DFT results

formula; space group; method; result; observed
Ba2Cu3O4Cl2; I4/mmm; r²SCAN; cohesive energy (E_c) 4.48 eV/atom; -
triclinic CuWO4; P-1; GGA-PBEsol; Cu spin moment 0.54 μ_B; ordered moment 0.67 μB (triclinic cuproscheelite, for Cu)
OsAl2; I4/mmm; r²SCAN, corrected for spin-orbit coupling; calculated minimum vertical gap between the valence and conduction bands 1.46 eV; -
C15 YFe2; Fd-3m; GGA-PBE; enthalpy of formation -0.07 eV/atom; -
ferroelectric LiTaO3; R3c; B3LYP; enthalpy of formation -3.00 eV/atom; formation enthalpy -1416 kJ/mol, or -2.935 eV/atom (rhombohedral, powder, 298 K, oxide melt solution calorimetry with thermochemical cycle)
wolframite-type manganese(II) tungstate; -; AM05; Mn spin moment 3.88 μ_B; ordered moment 4.42 μB (for Mn)
AlSb; F-43m; rev-vdW-DF2; enthalpy of formation -0.18 eV/atom; formation enthalpy -50.2 kJ/mol, or -0.26 eV/atom (cubic, 298 K)
Mn5Si3O12; Ia-3d, #230; B3LYP; average volume per atom 10.6 Å^3/atom; volume 10.40 Å³/atom (diffraction)